Crystal  Space group  Functional  Remark  Result  observed
LuNi  Pnma  MS2  -  lattice constant a 6.823 Å; lattice constant b 4.028 Å; lattice constant c 5.273 Å  -
reedmergnerite (NaSi₃BO₈)  -  PBE+D3  -  lattice constant a 6.843 Å; lattice constant b 7.212 Å; lattice constant c 7.467 Å; cell angle α 115.52 degrees; cell angle β 100.68 degrees; cell angle γ 106.81 degrees  a = 7.839, b = 12.373, c = 6.807 Å (triclinic feldspar, B ordered in T1o, single crystal, 300 K, C-1 setting, single-crystal X-ray diffraction, on the paper's own axes)
TmZn  Pm-3m  optB88-vdW  -  lattice constant a 3.500 Å  a = 3.514 Å (diffraction)
γ-CuTi-type TiAg  -  vdW-DF3-opt2  -  lattice constant a 2.892 Å; lattice constant c 8.101 Å  a = 2.903 Å
defect chalcopyrite CdIn₂Te₄  I4̄  HSEsol  -  lattice constant a 6.260 Å; lattice constant c 12.365 Å  a = 6.205, c = 12.401 Å (X-ray diffraction)
C15 YAl₂  -  SCAN  -  lattice constant a 7.854 Å  a = 7.86 Å (MgCu2 type (C15))
Cs₂Ag₂TiS₄  P4₂/mcm  r2SCAN-L  -  lattice constant a 6.077 Å; lattice constant c 13.727 Å  a = 6.024, c = 13.566 Å (153 K, X-ray diffraction)
otavite (CdCO₃)  -  DFT-PBE  -  lattice constant a 4.998 Å; lattice constant c 16.635 Å  a = 4.919, c = 16.289 Å (calcite structure, powder, 300 K, energy-dispersive XRD)
Hf2InC MAX phase  P63/mmc  DFT-HSE06  -  lattice constant a 3.317 Å; lattice constant c 14.818 Å  a = 3.309, c = 14.723 Å (powder)
A15 Mo₃Ga  -  r2SCAN+rVV10  -  lattice constant a 4.927 Å  a = 4.94 Å (A15)
KBO2  R-3c  SCAN  -  lattice constant a 12.722 Å; lattice constant c 7.167 Å  a = 12.79, c = 7.33 Å
Cd₄P₂I₃  Pbca  optB86b-vdW  -  lattice constant a 12.630 Å; lattice constant b 12.967 Å; lattice constant c 12.724 Å  a = 12.654, b = 12.89, c = 12.725 Å (diffraction, on the paper's own axes)
huntite-type YAl₃(BO₃)₄  -  r2SCAN+rVV10  -  lattice constant a 9.276 Å; lattice constant c 7.194 Å  a = 9.295 Å
α-BeSO₄  -  HSE06+D3  -  lattice constant a 4.443 Å; lattice constant c 6.900 Å  a = 4.49, c = 6.9 Å (diffraction)
zircon-type YbVO₄  -  MS2  -  lattice constant a 7.050 Å; lattice constant c 6.214 Å  a = 7.043, c = 6.248 Å (zircon)
full-Heusler Fe₂MnSi  -  DFT-r2SCAN  -  lattice constant a 5.568 Å  a = 5.663 Å (L21, 298 K)
α-Ta₂C  P3̄m1  PBE0  -  lattice constant a 3.108 Å; lattice constant c 4.924 Å  a = 3.105, c = 4.944 Å (hcp)
CdSb-type ZnAs  -  DFT-HSE06  -  lattice constant a 5.673 Å; lattice constant b 7.305 Å; lattice constant c 7.600 Å  a = 5.679, b = 7.277, c = 7.559 Å (powder, X-ray diffraction, on the paper's own axes)
layered LiVO₂  R3̄m  DFT-PBEsol  -  lattice constant a 2.803 Å; lattice constant c 14.770 Å  a = 2.83, c = 14.87 Å (O3)
H3PO4  P21/c  SCAN  -  lattice constant a 5.752 Å; lattice constant b 4.761 Å; lattice constant c 11.565 Å; cell angle β 95.59 degrees  -
NdTe2  P4/nmm  r2SCAN+D3  -  lattice constant a 4.494 Å; lattice constant c 9.079 Å  a = 4.377, c = 9.06 Å (Cu2Sb type)
trirutile ZnSb₂O₆  -  r2SCAN+rVV10  -  lattice constant a 4.666 Å; lattice constant c 9.285 Å  a = 4.66, c = 9.24 Å (tetragonal)
alpha-Fe₂SiO₄  -  DFT-HSE06  -  lattice constant a 10.497 Å; lattice constant b 6.081 Å; lattice constant c 4.822 Å  a = 10.488, b = 6.094, c = 4.822 Å (diffraction, on the paper's own axes)
RbY(TeO₃)₂  Pnma  r2SCAN0  -  lattice constant a 13.804 Å; lattice constant b 6.025 Å; lattice constant c 8.643 Å  a = 13.728, b = 6.041, c = 8.632 Å (298 K, diffraction, on the paper's own axes)
A15 Mo₃Si  Pm3̄n  BEEF-vdW  -  lattice constant a 4.910 Å  a = 4.89 Å
BeAl₆O₁₀  P2₁/c  revPBE  -  lattice constant a 9.065 Å; lattice constant b 14.047 Å; lattice constant c 9.704 Å; cell angle β 90.02 degrees  -
iseite (Mn₂Mo₃O₈)  -  PBE+D3  D3 may have made this false  lattice constant a 5.791 Å; lattice constant c 10.136 Å  a = 5.795 Å (Zn2Mo3O8 type, hexagonal)
CaBi₂  Cmcm  r2SCAN0  -  lattice constant a 4.751 Å; lattice constant b 17.323 Å; lattice constant c 4.507 Å  a = 4.696, b = 17.081, c = 4.611 Å (orthorhombic ZrSi2 type, 300 K, powder XRD, on the paper's own axes)
SbAs  R3m  rVV10  -  lattice constant a 4.141 Å; lattice constant c 11.322 Å  a = 4.066, c = 10.889 Å (single crystal, 295 K, single-crystal X-ray diffraction)
EuB₆  Pm3̄m  DFT-r2SCAN  -  lattice constant a 4.153 Å  a = 4.19 Å (diffraction)
β-MgMoO₄  C2/m  vdW-DF3-opt2  -  lattice constant a 10.315 Å; lattice constant b 9.307 Å; lattice constant c 7.059 Å; cell angle β 107.02 degrees  -
Fe₃Al  Fm3̄m  DFT-PBEsol  -  lattice constant a 5.661 Å  a = 5.812 Å (cubic)